{"compound": "RuAg", "space_group": "P4/mmm", "system": "on the lattice of RuIr", "method": "PBEsol", "remark": "without LO-TO splitting", "highest phonon wavenumber at q = 0 (without LO–TO splitting) [cm⁻¹]": 289}
{"compound": "cubic IrNi", "space_group": "#227", "method": "LDA", "remark": "doubtful: the average over energy may be far from the value at the Fermi level itself, and can even change the other way", "N(E) within ~0.4 eV of EF [states/eV per atom]": 1.513}
{"compound": "tetragonal SbSn", "space_group": "#123", "system": "+0.75% uniaxial strain along [110]", "method": "PBE", "mean atomic volume [Å³/atom]": 29.7, "observed": "unstrained SbSn (Fm-3m): volume 28.79 Å³/atom (diffraction)"}
{"compound": "Ta2WMoS8", "space_group": "Cm", "system": "+2.4% biaxial strain in the (001) plane, other dimensions held", "method": "r2SCAN", "calculated bandgap energy [eV]": 0.00}
{"compound": "4H-SZn", "method": "r2SCAN", "reciprocal of the direction-averaged inverse hole effective mass [mₑ]": 0.441, "observed": "SZn (phase not stated): hole mass 0.58 m_e"}
{"compound": "rhombohedral Cl6MnSn", "space_group": "#146", "system": "+2% biaxial strain in the (0001) plane", "method": "rev-vdW-DF2", "conduction-band effective mass [mₑ]": 1.13}
{"compound": "Pd2Si", "space_group": "Pnma", "method": "PBEsol", "mean atomic volume [Å³/atom]": 14.0, "observed": "Pd2Si (P-62m): volume 13.94 Å³/atom (diffraction)"}
{"compound": "cubic PW", "space_group": "#225", "method": "PET-OMat-S (machine-learned potential)", "mean atomic volume [Å³/atom]": 15.4, "observed": "PW (Pnma): volume 14.39 Å³/atom (diffraction)"}
{"compound": "Mg2CdAsCl3", "space_group": "P4/mmm", "method": "PBE", "second-order elastic constant C44 [GPa]": 25.60}
{"compound": "tetragonal Cl12FeRb4Sb", "space_group": "#123", "system": "-3% biaxial strain in the (001) plane, other dimensions held", "method": "LDA", "net spin moment [μB per atom]": 0.27}
{"compound": "MgBe4SSe4", "space_group": "Imm2", "method": "PET-MAD-S 1.6 (machine-learned potential)", "lowest optical-branch frequency at the BZ center (negative for an imaginary mode) [cm⁻¹]": 73.19}
{"compound": "YScAlN3", "space_group": "Imm2", "system": "at 4 GPa", "method": "PBEsol", "lattice constant a [Å]": 3.123, "b lattice parameter [Å]": 4.594, "unit cell dimension c [Å]": 9.386, "calculated density [g/cm3]": 5.002, "mean NN distance [Å]": 2.141}